First-principles data

We ran MACE-MPA-0 (machine-learned potential) on Ta3WN4 (space group C2) and found that its formation energy is -0.8 eV/atom.

We ran PBEsol on a (010)-oriented slab of Ag3O4 (about 9 Å thick, with sulfur in place of the outermost oxygen) and found that its density of states within about 0.2 eV of the Fermi level is 0.424 states/eV per atom.

When the (100) BaPt4Si4 surface (space group I4/m, tetragonal) (4.2 Å thick film) is calculated with HSE06 (remark: doubtful), the work function is 4.6 eV.

We ran HSE06 on a Ca_i^× center in Ca2IrO4 (space group Cmmm, orthorhombic) (28-atom supercell, elemental reference states) (remark: doubtful: it includes the strain energy of another functional's geometry) and found that its formation energy is -4.3 eV.

We ran rev-vdW-DF2 on PbGeSe3 (space group P2/m, monoclinic) (remark: doubtful: the cell and its end members may not have kept one structure) and found that its energy of mixing from Ge2Se3 and Pb2Se3 in the R-3m structure is 57.55 meV/atom.

We ran vdW-DF3-opt1 on a Li_Si center in NbPdSi (space group Pnma, orthorhombic) (25% Li-doped) and found that its density of states within about 0.4 eV of the Fermi level is 0.572 states/eV per atom.

We ran HSE12 on MgScPd4Ga2 (space group P4/mmm) and found that its density of states within about 0.4 eV of the Fermi level is 0.331 states/eV per atom.

When a Mg_In center (site 3 of 5) in Ca3In12Sn (space group P4/mmm, tetragonal) (1 out of 24) is calculated with HSE06, the substitution energy is 0.1 eV.

We ran SevenNet-0 (machine-learned potential) on ordered Ga2GeSe0.5S0.5 (space group I-4, tetragonal) and found that its bulk modulus is 41 GPa.

When the (11-20) La5NS4 surface (space group R-3m, rhombohedral) (4.0 Å thick film) is calculated with HSE06 (remark: doubtful: it includes the strain energy of another functional's geometry), the surface energy is 1.0 J/m2.

We ran TASK on Ge substituting for Ga in SrGaSi (space group P-6m2) (1 in 8) and found that its density of states within about 0.4 eV of the Fermi level is 0.300 states/eV per atom.

When the (100) surface of AlB5N6 (space group C2) (11.9 Å film) is calculated with MACE-MPA-0 (machine-learned potential), the surface energy is 2.1 J/m2.

When a Va_Ta^× center in NaBa3Ta2O9 (space group P-3m1, trigonal) (45-atom supercell, elemental reference states) is calculated with vdW-DF-cx (remark: doubtful: it includes the strain energy of another functional's geometry), the formation energy is 15.9 eV.

When LaBiO3 (space group R-3, rhombohedral) is calculated with HSE06, the computed band gap is 4.3 eV.

When a Co_Rh^× center in RhCo2Ni9 (space group P4/mmm, tetragonal) (48-atom supercell, elemental reference states) is calculated with PBEsol, the formation energy is -0.1 eV.

We ran HSE06 on a Va_Ag^× center in Pd5Ag2Bi (space group C2/m, monoclinic) (32-atom supercell, elemental reference states) (remark: doubtful: it includes the strain energy of another functional's geometry) and found that its formation energy is 1.4 eV.

When a K_Sr center (next to 12 Al, 3 Ca and 1 Sr) in ordered Sr0.75Ca0.25Al2 (space group R3m, rhombohedral) (1 out of 12) is calculated with vdW-DF-cx, the density of states within about 0.4 eV of the Fermi level is 0.540 states/eV per atom.

We ran HSE06@PBE on a 2D sheet of BiTeCl (space group P6_3mc, hexagonal) (2-layer slab) and found that its computed band gap is 1.6 eV. Experiment gives BiTeCl (P63mc) a band gap of 0.77 eV (an absorption edge that doping may raise slightly, at 5 K, by infrared transmission, on thin flakes).

When the (100) LaRu2SiAs surface (space group I4mm, tetragonal) (12.6 Å thick film) is calculated with r²SCAN+SOC (remark: doubtful: it includes the strain energy of another functional's geometry), the surface energy is 1.8 J/m2.

When Ti2V2C3 (space group C2/m, monoclinic) is calculated with HISS, the computed band gap is 0.0 eV.

When the (010) Mn2B surface (space group Fddd, orthorhombic) (3.5 Å thick film) is calculated with r²SCAN+rVV10, the magnetic moment is 2.0 μB/atom.

When a Ge_Ga center (site 1 of 2) in ordered Ga1.5Al0.5NP (space group Amm2, orthorhombic) (1 out of 18) is calculated with PBEsol, the computed gap between filled and empty levels is 0.000 eV.

We ran r2SCAN on a Va_Si^× center (next to 1 Mo, 5 Si and 4 W) in ordered W0.8Mo0.2Si2 (space group Immm, orthorhombic) (30-atom host supercell) and found that its density of states within about 0.4 eV of the Fermi level is 0.313 states/eV per atom.

When Rb2VF2Cl4 (space group C2/m, monoclinic) is calculated with PBEsol+DMFT, the largest lasting moment of a d shell in the paramagnet is 1.064 μB and the largest instantaneous moment of a d shell is 1.589 μB.